DFT results

PET-OMat-S (machine-learned potential) predicts that TiPt<sub>2</sub>Cu [I4/mmm] has a formation energy of -0.76 eV per atom.

WC gives HgZnSTe [P-4m2] (remark: doubtful: it includes the strain energy of another functional's geometry) a formation energy of -0.34 eV per atom.

Measurements on Cu2GeS3 (Cc) find a formation enthalpy of -214 kJ/mol (by electromotive force measurements). PBEsol+D3(BJ) predicts that monoclinic copper germanium sulfide [Cc] (remark: doubtful: it includes the strain energy of another functional's geometry) has a formation energy of -0.38 eV per atom.

HSE06 hybrid DFT gives Ag2HgSI2 [Cmc21] a formation energy of -0.41 eV per atom.

PET-MAD-S 1.6 (machine-learned potential) gives Pt2CuZn [I4/mmm] a formation energy of -0.44 eV per atom.

r2SCAN meta-GGA predicts that Mg<sub>2</sub>CdZn<sub>2</sub>Se<sub>5</sub> [R3m] has a formation energy of -1.06 eV per atom.

DFT (PBEsol) gives AlGaPSb [Pm] a formation energy of -0.23 eV per atom.

MS-B86bl gives Ru<sub>4</sub>Pd<sub>4</sub>Sb<sub>3</sub>As [P-43m] a formation energy of -0.11 eV per atom.

optPBE-vdW gives Sc<sub>2</sub>SbSe [Pnma] (remark: doubtful: it includes the strain energy of another functional's geometry) a formation energy of -1.33 eV per atom.

r2SCAN meta-GGA gives Hf<sub>8</sub>AlGa<sub>3</sub>N<sub>4</sub> [R-3m] a formation energy of -1.20 eV per atom.

DFT (PBEsol) gives K<sub>4</sub>ICl<sub>3</sub> [Pm-3m] a formation energy of -1.86 eV per atom.

HSE06 hybrid DFT predicts that In<sub>2</sub>PSb [P2<sub>1</sub>/m] (remark: doubtful: it includes the strain energy of another functional's geometry) has a formation energy of 0.11 eV per atom.

r2SCAN meta-GGA predicts that InGaNAs [Cm] has a formation energy of -0.06 eV per atom.

HSE06 hybrid DFT predicts that Mg<sub>3</sub>ZnSi<sub>4</sub>N<sub>8</sub> [C2] has a formation energy of -1.18 eV per atom.

rev-vdW-DF2 gives SnSb2TeSe3 [P1] a formation energy of -0.30 eV per atom.

r2SCAN meta-GGA gives Sr3Mn2NiO9 [P-3m1] a formation energy of -2.30 eV per atom.

r2SCAN+D3(BJ) predicts that Hf3Zr2S4Se6 [Cm] has a formation energy of -1.69 eV per atom.

HSE06 hybrid DFT gives Sc<sub>4</sub>FeTe [C2/c] (remark: doubtful: it includes the strain energy of another functional's geometry) a formation energy of -0.33 eV per atom.

PET-OMat-S (machine-learned potential) gives Mn<sub>2</sub>FeCo<sub>5</sub>Ni<sub>12</sub> [Pm] a formation energy of -0.03 eV per atom.

DFT (PBEsol) gives HfPt<sub>2</sub>Cu [Pmmn] a formation energy of -0.88 eV per atom.

MS0 predicts that Mg<sub>2</sub>Ir<sub>3</sub>Sb [P-3m1] (remark: doubtful: it includes the strain energy of another functional's geometry) has a formation energy of -0.29 eV per atom.

r2SCAN meta-GGA predicts that Ru<sub>5</sub>Co<sub>3</sub> [P3m1] (remark: doubtful) has a formation energy of 0.13 eV per atom.

Experiment gives SrWO4 (I41/a) a formation enthalpy of -1639 kJ/mol (298 K, Barin's thermochemical tables). r2SCAN meta-GGA gives strontium tungstate [P2/c] a formation energy of -2.83 eV per atom.

DFT (PBEsol) predicts that K<sub>2</sub>BC<sub>3</sub>N<sub>3</sub> [Fdd2] has a formation energy of -0.20 eV per atom.